DFT results

optB86b-vdW predicts that a (100)-oriented tetragonal InNbTa surface [I4mm] (thickness t = 8.7 Å) has an electron work function of 3.96 eV. HSE06 gives a neutral O vacancy (site 1 of 4) in monoclinic AuNaO$_{8}$S$_{2}$ [P2$_{1}$/c] (48-atom host supercell) a computed maximum gap around the Fermi energy of 2.936 eV and a computed ε(lowest unoccupied) − ε(highest occupied) of 2.936 eV. SevenNet-0 (machine-learned potential) predicts that AlB2-type B$_{2}$Sc has an average volume per atom of 10.1 Å³ per atom. Experimentally, it has a volume of 10.08 Å³/atom (diffraction). HSE06 gives CsKTl2Se4 [I422] an average volume per atom of 33.0 Å³ per atom. N12 predicts that a (0001)-oriented rhombohedral PPt$_{6}$Y$_{2}$ surface [R-3m] (thickness t = 11.3 Å) has a mean density of states in a window of roughly ±0.2 eV centred on E$_{F}$ of 0.259 states/eV per atom. r²SCAN gives a (010)-oriented orthorhombic AlCa$_{2}$Si surface [Amm2] (thickness t = 6.6 Å) a surface formation energy of 0.99 J/m2. HSE06 gives a (11-20)-oriented trigonal HfN$_{4}$NbTa$_{2}$ surface [P3m1] (thickness t = 4.5 Å) an electron work function of 4.00 eV. HSE12s predicts that the (110) surface of Ti2MoPd [Fm-3m] (11.0 Å film) has a mean density of states in a window of roughly ±0.2 eV centred on E$_{F}$ of 0.546 states/eV per atom. HISS predicts that tetragonal BiHfMg [I4/mmm] has an elastic stiffness c33 of 129.5 GPa, an elastic stiffness c44 of 29.50 GPa and an isotropic Poisson ratio (VRH) of 0.283. r²SCAN predicts that an Al-for-Be substitution in monoclinic BeF$_{4}$Sr [P2$_{1}$/c] (on 1 of 8 sublattice sites) has a total magnetic moment per cell of 1 μ_B and a largest on-site spin moment of 0.090 μ_B. r2SCAN+D3(BJ) gives a (10-11)-oriented ilmenite MgO$_{3}$Ti surface (thickness t = 8.3 Å) an electron affinity χ of 2.69 eV. PBEsol predicts that trigonal Br$_{6}$IrNaRb$_{2}$ [P-3m1] has an electron band mass of 0.93 m_e.